WPt in P4/nmm was studied in GGA-PBEsol, where its lowest optical phonon at the zone centre (negative if imaginary) equals 51.33 cm⁻¹, its resistivity from phonons at 300 K (in the basal plane) equals 8.209 μΩ cm, its resistivity from phonons at 300 K (along c) equals 29.49 μΩ cm, its electron-phonon coupling constant λ equals 0.374 and its electrons' mean free path at 300 K equals 10.71 nm.
Within SevenNet-0 (machine-learned potential), CsGeSbI6 in P312 is found to have a lowest optical phonon at the zone centre (negative if imaginary) of 20.79 cm⁻¹.
Au3In in Pm-3m was studied in HSE06, where its lowest optical phonon at the zone centre (negative if imaginary) equals 52.55 cm⁻¹.
RhPdAg4 in Pmmm was studied in SevenNet-0 (machine-learned potential), where its lowest optical phonon at the zone centre (negative if imaginary) equals 35.15 cm⁻¹.
alpha-quartz GeO2 in P3121 (-0.8% uniaxial strain along [1-100]) was studied in GGA-PBEsol, where its lowest optical phonon at the zone centre (negative if imaginary) equals 114.4 cm⁻¹, its mean electronic relative permittivity equals 3.216 and its long-wavelength refractive index (mean over directions) equals 1.793. Experiment gives unstrained GeO2 (P42/mnm) an electronic permittivity of 4.1 (in the basal plane). Experiment gives unstrained GeO2 (quartz, P3121) a refractive index of 1.735.
Al2O3 in R3m was studied in GGA-PBEsol, where its lowest optical phonon at the zone centre (negative if imaginary) equals 223.7 cm⁻¹, its mean lattice thermal conductivity at 300 K equals 18.66 W/(m K), its lattice thermal conductivity across the c axis at 300 K equals 18.69 W/(m K), its lattice thermal conductivity along the c axis at 300 K equals 18.60 W/(m K) and its mean lattice thermal conductivity at 300 K with a single isotope of each element equals 18.68 W/(m K). Experiment gives Al2O3 (corundum, R-3c) a thermal conductivity of 0.3 W/(cm K) (in the basal plane, 298 K). Experiment gives Al2O3 (sapphire, R-3c) a thermal conductivity of 40 W/(m K) (single crystal, along c, 298 K). Experiment gives Al2O3 (α, R-3c) a thermal conductivity of 35 W/(m K) (ceramic, 273 K).
TiGaSi in Cmcm (at 12 GPa) was studied in GGA-PBEsol, where its lowest optical phonon at the zone centre (negative if imaginary) equals 130.5 cm⁻¹.
VSe in P-6m2 was studied in r²SCAN, where its lowest optical phonon at the zone centre (negative if imaginary) equals 292.1 cm⁻¹.
AgCuMgSiTe4 in I-4 was studied in GGA-PBEsol, where its lowest optical phonon at the zone centre (negative if imaginary) equals 35.13 cm⁻¹.
Hf5ZrO3 in P31m was studied in PET-OMat-S (machine-learned potential), where its lowest optical phonon at the zone centre (negative if imaginary) equals 80.21 cm⁻¹.
Pb3Zn2S3Te2 in R3m was studied in MACE-MPA-0 (machine-learned potential), where its lowest optical phonon at the zone centre (negative if imaginary) equals -38.85 cm⁻¹.
PdPt2As2 in R-3m was studied in PET-OMat-S (machine-learned potential), where its lowest optical phonon at the zone centre (negative if imaginary) equals 46.72 cm⁻¹.
Within r2SCAN+D3(BJ)-ATM, Ba2CdTeO6 in R-3 (+3.6% biaxial strain in the (0001) plane, other dimensions held) is found to have a lowest optical phonon at the zone centre (negative if imaginary) of 67.00 cm⁻¹, a mean electronic relative permittivity of 4.223 and a long-wavelength refractive index (mean over directions) of 2.055.
Within GGA-PBEsol, AgBiSF2 in Cmcm is found to have a lowest optical phonon at the zone centre (negative if imaginary) of 34.10 cm⁻¹.
Within SevenNet-0 (machine-learned potential), ordered In0.25Ga0.5Al0.25Sb0.5As0.5 in Cm (-3% uniaxial strain along [001]) is found to have a lowest optical phonon at the zone centre (negative if imaginary) of 50.23 cm⁻¹.
Within GGA-PBEsol, MgLaAg2Al in I-4m2 (on the lattice of MgLaCu2Al) is found to have a lowest optical phonon at the zone centre (negative if imaginary) of 91.42 cm⁻¹.
Within r²SCAN, Sr2GeO4 in Ama2 (-3% biaxial strain in the (010) plane) is found to have a lowest optical phonon at the zone centre (negative if imaginary) of 80.80 cm⁻¹, a mean electronic relative permittivity of 3.180 and a long-wavelength refractive index (mean over directions) of 1.783.
Within r²SCAN, TiPt5 in Cmmm is found to have a lowest optical phonon at the zone centre (negative if imaginary) of 91.78 cm⁻¹.
Ta2HfW5 in Pmm2 was studied in GGA-PBEsol, where its lowest optical phonon at the zone centre (negative if imaginary) equals 90.48 cm⁻¹, its electron-phonon coupling constant λ equals 0.863 and its electrons' mean free path at 300 K equals 2.214 nm.
Within GGA-PBEsol, CoSi in P6_3/mmc is found to have a lowest optical phonon at the zone centre (negative if imaginary) of 224.5 cm⁻¹.
InCuAsO4 in I-4 (on the lattice of AgCuAsO4) was studied in GGA-PBEsol, where its lowest optical phonon at the zone centre (negative if imaginary) equals 51.43 cm⁻¹.
HfPd5 in Cmmm (on the lattice of TiPd5) was studied in r²SCAN, where its lowest optical phonon at the zone centre (negative if imaginary) equals 120.4 cm⁻¹.
A15 V3Ga was studied in GAM, where its lowest optical phonon at the zone centre (negative if imaginary) equals 124.8 cm⁻¹.
Within MACE-MPA-0 (machine-learned potential), TiMo3Si2C6 in P3m1 is found to have a lowest optical phonon at the zone centre (negative if imaginary) of -125.2 cm⁻¹.